DFT results

r2SCAN gives a 2D sheet of H4SnN2F2 [C2/m, No. 12] (1 layer) an ionization energy of 6.3 eV.

HSE06@PBE gives the (100) face of α-diarsenic tritelluride (13.9 Å film) an ionization energy of 5.1 eV.

HSE06@PBE predicts that the (11-20) surface of LuYO3 [P3m1] (5.4 Å film) has an ionization energy of 5.3 eV.

RPBE predicts that the (11-20) face of magnesium germanium nitride [P3m1, No. 156] (9.6 Å film) has an ionization energy of 4.4 eV.

HSE06@PBE gives the (010) face of antimony orthophosphate [P2_1/m, No. 11] (18.2 Å film) (remark: doubtful) an ionization energy of 7.6 eV.

Measurements on SnO2 (rutile, P42/mnm) find an ionisation energy of 8.5 eV. PBEsol gives the (0001) face of tin(IV) oxide [P3_221, No. 154] (10.4 Å film) an ionization energy of 7.3 eV.

PBEsol predicts that the (110) surface of Sc3Ga2N5 [I4/mmm] (4.4 Å film) has an ionization energy of 3.9 eV.

PBE predicts that the (010) face of InGaS3 [Cm, No. 8] (3.8 Å film) has an ionization energy of 5.7 eV.

PBE+D3(BJ) predicts that a 2D sheet of Bi2InSb3Te9 [Cm, No. 8] (1 layer) (remark: doubtful) has an ionization energy of 5.1 eV.

PBE predicts that a 2D sheet of HfSn2SSe5 (remark: doubtful) has an ionization energy of 5.8 eV.

TPSS predicts that a 2D sheet of SnSb2Te4 [R-3m, No. 166] (1 layer) has an ionization energy of 4.9 eV.

PBE+D3(BJ) gives a sheet of WMoO4 [Cm] (1 layer) an ionization energy of 6.6 eV.